Computed values

r2SCAN meta-GGA predicts that the (100) surface of Sn2Te5 in C2/m has an ionization potential (IP) of 4.80 eV.

r2SCAN meta-GGA predicts that the (10-14) surface of Ba2CuO2Cl in R-3m, No. 166 has a surface energy σ of 0.42 J/m^2.

r2SCAN meta-GGA gives PdCu intermetallic in I41/amd, No. 141 a V/N of 13.3 A^3/atom. Experiment gives PdCu (Pm-3m) a volume of 13.34 Å³/atom (diffraction).

r2SCAN meta-GGA gives TaNb6In intermetallic in R-3m, No. 166 a bulk modulus B0 of 173 GPa.

r2SCAN+U gives PbMg24Zn4Ni3O32 in I4/mmm, No. 139 a calculated band gap with SOC of 1.86 eV.

r2SCAN+rVV10 predicts that MnGeI4 in C2/m, No. 12 has a V/N of 34.5 A^3/atom.

r2SCAN meta-GGA predicts that the strontium magnesium iron oxide Sr4MgFe3O12 in Im-3m, No. 229 has a maximum local moment m_max of 2.64 Bohr magnetons, a net magnetization of 0.53 T, a magnitude of the spin polarisation of the Fermi-level density of states of 31 % and a magnetic energy difference ΔE = E_other − EFM (lowest-energy other order) of 40 meV per magnetic atom.

r2SCAN meta-GGA gives the (10-10) surface of strontium cerium hafnium oxide Sr24CeHf5O36 in P-3, No. 147 a surface energy σ of 1.02 J/m^2.

r2SCAN meta-GGA predicts that Gd2Os intermetallic in I4/mmm, No. 139 has a V/N of 26.1 A^3/atom.

r2SCAN, against HSE06's band edges gives the Ni interstitial (Ni_i) in pseudowollastonite-type SrSiO3 a donor depth below Ec of 1.76 eV, an acceptor level above the VBM of 5.62 eV and a trap depth of the deepest defect level, relative to the nearest band edge of 2.37 eV.

HSE06 hybrid DFT gives AgSn12Si16P3 in P1, No. 1 a calculated electronic band gap of 0.20 eV.

r2SCAN meta-GGA predicts that the (101) surface of magnesium mercury selenide Mg2HgSe3 in Cc, No. 9 has a surface energy σ of 0.42 J/m^2.

r2SCAN meta-GGA gives the (010) surface of Ba8Sr8Ti15SnO48 in Imm2, No. 44 (remark: may be polar) a surface energy σ of 1.65 J/m^2.

r2SCAN meta-GGA predicts that WBe12 in I4/mmm has a net magnetic moment μ of 0.00 μB per atom.

r2SCAN meta-GGA gives the nickel indium antimonide Ni4InSb in Cmcm, No. 63 a crystal density of 9.30 g/cm³, an energy above the lowest-energy combination of other phases of 27 meV atom⁻¹, a cohesive energy (E_coh) of 4.07 eV per atom and a N(EF) of 0.55 per eV per atom.

r2SCAN, against HSE06's band edges gives interstitial Ag in orthorhombic LaGaO3 in Pnma a donor depth below Ec of 1.16 eV, an acceptor level above the VBM of 4.26 eV and a trap depth of the deepest defect level, relative to the nearest band edge of 1.72 eV.

r2SCAN meta-GGA gives wolframite-type MgWO4 in P2/c an elongation of the equilibrium crystal shape of 1.07, a flatness of the crystal's equilibrium form of 1.5, an area fraction of the dominant facet family in the Wulff shape of 24 %, a mean specific surface energy of the Wulff polyhedron of 0.867 J/m^2, an energy of formation for a particle 5 nanometres in size of -2.576 eV per atom and an ECS sphericity of 0.90.

r2SCAN meta-GGA gives the (201) surface of Ti2Se in Pnma an electron work function of 3.73 eV.

r2SCAN, with the LDA for the positron predicts that luzonite Cu3AsS4 has a positron lifetime in the defect-free lattice of 190 ps.

r2SCAN+rVV10 gives SrLaO2(O2) in Amm2, No. 38 a V/N of 16.4 A^3/atom.

r2SCAN+rVV10 gives Tl2Mg3Cl8 in R-3m a bulk modulus B0 of 27 GPa.

r2SCAN meta-GGA predicts that Co2Ni14Si16C in P1, No. 1 (spin-restricted) has a crystal density of 6.00 g/cm³, a cohesive energy (E_coh) of 5.12 eV per atom and a N(EF) of 0.269 per eV per atom.

evGW0 from r2SCAN gives the magnesium indium tantalum oxide Mg2InTaO6 in R3, No. 146 a minimum vertical QP gap in eigenvalue-only self-consistent GW with fixed W (evGW0) of 6.68 eV.

r2SCAN+rVV10 gives Sc8Te3 in C2/m a V/N of 23.8 A^3/atom.